DFT results

compound	symmetry	system	method	remark	result	experiment
Pb2SSe	P4/mmm	(110) surface, 12.0 Å film	r2SCAN	-	calculated Eg^dir 1.538 eV	bulk PbS0.5Se0.5 (alloy, Fm-3m): band gap 0.33 eV (300 K)
w-AlN	-	neutral V_{N}, supercell of 36 atoms	PBEsol	-	total spin moment per cell 0.998 Bohr magnetons; largest local spin magnetic moment μ_spin 0.040 Bohr magnetons	-
tetragonal LiFeAs(100) surface	P4/nmm, no. 129	5.6 Å thick film	LDA	doubtful	workfunction 4.4 eV	-
tetragonal Na₂Li₂Ba₃SrH₁₂	P4̄m2, no. 115	Pb_{Li}, on 1 of 4 sublattice sites	MACE-MPA-0 (machine-learned potential)	-	ΔE_sub 4.1 eV	-
trigonal ZrTaTe₄	P3̄m1, no. 164	Nb_{Ta}, on 1 of 4 sublattice sites	rev-vdW-DF2	-	length of lattice vector a 3.790 Å; c 13.48 Å; ⟨d⟩ from the doped site to its 6 NNs 2.827 Å; relative change in mean atomic volume -0.281 %	-
monoclinic ordered TiSi₀.₅Ge₀.₅(010) surface	C2/m, no. 12	3.7 Å thick film	r2SCAN	-	workfunction 3.9 eV	-
B1 ScN(001) surface	-	20.1 Å thick film	PBEsol	-	workfunction 3.6 eV	-
monoclinic YInB₂N₄	Cm, no. 8	-	r2SCAN	-	calculated band gap 1.1 eV	-
orthorhombic TaW(100) surface	Cmmm, no. 65	11.2 Å thick film	PBEsol	-	near-Fermi-level density of states (DOS, window half-width ≈ 0.2 eV) 1.095 states/eV per atom	-
rhombohedral BeHg₂Zn₂Te₅	R3m, no. 160	-	PBE	-	second-order elastic constant C44 15.90 GPa	-
monoclinic BiSb₅Se₃Te₆	Cm, no. 8	2D slab, 2-layer slab	PBEsol+D3	-	E_vac − E_VBM 4.8 eV	-
orthorhombic Al₃P₂As	Imm2, no. 44	-	PBEsol	-	calculated band gap 1.3 eV	-
sinoite (Si₂N₂O)	-	(010) surface plane, 5.5 Å thick film	PBEsol+D3(BJ)	-	E_vac − E_VBM 6.4 eV	-
tetragonal BaSrBiNbO₆	I4̄, no. 82	-	SevenNet-0+D3(BJ) (machine-learned potential)	-	mean atomic volume 15 Å³/atom	-
zinc-blende AlP	F-43m	(110) surface, 13.5 Å film	HSE06	-	calculated band gap 1.8 eV	bulk AlP (zincblende, F-43m): band gap 2.45 eV (298 K, indirect)
rhombohedral NaBiTe₂(112̄0) surface	R3̄m, no. 166	6.8 Å thick film	AM05	doubtful: it includes the strain energy of another functional's geometry	γ_surf 0.4 J/m2	-
hexagonal BaS(112̄0) surface	P6₃/mmc, no. 194	4.4 Å thick film	r2SCAN	-	electron affinity χ 2.0 eV	BaS (cubic, Fm-3m): electron affinity 0.84 eV (800 K)
Al4P2AsSb	Pm	-	B3LYP	-	calculated band gap 1.8 eV	-
orthorhombic ordered Mg₀.₅Zn₀.₅O	Pmmn, no. 59	F_{O} (next to 2 Mg and 4 Zn), -2% (010) epitaxial strain, dopant fraction 1/16	PBEsol	-	ΔE_sub 1.4 eV	-
hexagonal Mg₂Sc	P6₃/mmc, no. 194	neutral V_{Mg}, supercell of 24 atoms	LAK	-	near-Fermi-level density of states (DOS, window half-width ≈ 0.4 eV) 0.939 states/eV per atom	-
CsTlClI	P4mm	(110) surface, 13.7 Å film	r2SCAN+D3(BJ)	-	calculated band gap 3.4 eV	-
rhombohedral InGaO₃(0001) surface	R3̄, no. 148	4.8 Å thick film	PBE	-	electron affinity χ 4.0 eV	-
monoclinic SnSi₃Ge₃C	Cm, no. 8	-	PET-MAD-S 1.6 (machine-learned potential)	-	bulk modulus B 82 GPa	-
monoclinic NaOH	P21/m	-	PBEsol	-	mean atomic volume 10 Å³/atom	volume 10.98 Å³/atom (diffraction)